{"formula": "SrB4S7", "sg": "Pmn21", "xc": "MACE-MPA-0 (machine-learned potential)", "compression modulus [GPa]": 67}
{"formula": "InB2N3", "sg": "Cmc21", "xc": "PET-MAD-S 1.6 (machine-learned potential)", "compression modulus [GPa]": 317}
{"formula": "BaCaSn2O6", "sg": "Fm-3m", "xc": "rigid-ion Morse (force field)", "compression modulus [GPa]": 156}
{"formula": "scandium(III) oxide", "sg": "R-3c", "xc": "DFT (LDA)", "compression modulus [GPa]": 200, "experimental value": "Sc2O3 (Ia-3): bulk modulus = 198 GPa (single crystal, equation of state)"}
{"formula": "Sc2TiSiO7", "sg": "Cm", "xc": "MACE-MPA-0 (machine-learned potential)", "compression modulus [GPa]": 137}
{"formula": "diamond cubic elemental silicon", "sg": "Fd-3m", "xc": "DFT-PBE", "compression modulus [GPa]": 88, "experimental value": "bulk modulus = 98.8 GPa (300 K)"}
{"formula": "In2ClI", "sg": "C2/m", "xc": "DFT-PBEsol", "compression modulus [GPa]": 20}
{"formula": "MgCuPI", "sg": "Pmm2", "xc": "DFT-PBE", "compression modulus [GPa]": 37}
{"formula": "NaCl-type barium monoxide", "xc": "PBE+D3(BJ)", "compression modulus [GPa]": 71, "experimental value": "bulk modulus = 70.7 GPa (298 K, adiabatic)"}
{"formula": "FeCo2Ni3Pd2", "sg": "Pm", "xc": "MACE-MPA-0 (machine-learned potential)", "compression modulus [GPa]": 183}
{"formula": "B3 zinc(II) oxide", "xc": "vdW-DF", "compression modulus [GPa]": 140, "experimental value": "ZnO (hexagonal, P63mc): bulk modulus = 143.5 GPa (single crystal, 293 K, Reuss value from single-crystal elastic constants)"}
{"formula": "CsScBrCl2", "sg": "P4/mmm", "xc": "PET-MAD-S 1.6 (machine-learned potential)", "compression modulus [GPa]": 35}
{"formula": "Cd4Zn2TeS5", "sg": "C2", "xc": "Stillinger-Weber (force field)", "compression modulus [GPa]": 66}
{"formula": "Ta4Fe4Bi3Sb", "sg": "P-43m", "xc": "MACE-MPA-0 (machine-learned potential)", "compression modulus [GPa]": 190}
{"formula": "Cr3MnGaAl", "sg": "P4mm", "xc": "PET-OMat-S (machine-learned potential)", "compression modulus [GPa]": 153}
{"formula": "ordered GeSe0.25S0.75", "sg": "R3m", "xc": "rVV10", "compression modulus [GPa]": 40}
{"formula": "InAl3O6", "sg": "R3", "xc": "DFT-r2SCAN", "compression modulus [GPa]": 225}
{"formula": "ordered Cd0.75Hg0.25Se", "sg": "P-43m", "xc": "Stillinger-Weber (force field)", "compression modulus [GPa]": 53}
{"formula": "MgSiO3", "sg": "C2/m", "xc": "DFT-PBE", "compression modulus [GPa]": 158, "experimental value": "MgSiO3 (perovskite, Pnma): bulk modulus = 264 GPa (single crystal, Brillouin scattering)"}
{"formula": "ZrTa3C4", "sg": "Pm-3m", "xc": "r²SCAN+D3(BJ)-ATM", "compression modulus [GPa]": 317}
{"formula": "ordered Sn0.5Si0.5C", "sg": "P6_3mc", "xc": "DFT-PBE", "compression modulus [GPa]": 159}
{"formula": "HfZr2Ni3Sn3", "sg": "Imm2", "xc": "SevenNet-0 (machine-learned potential)", "compression modulus [GPa]": 119}
{"formula": "ZrSnS4", "sg": "P2/m", "xc": "PBE+D3(BJ)", "compression modulus [GPa]": 35}
{"formula": "ordered Hf0.5Ti0.5Si2", "sg": "F222", "xc": "MACE-MPA-0 (machine-learned potential)", "compression modulus [GPa]": 154}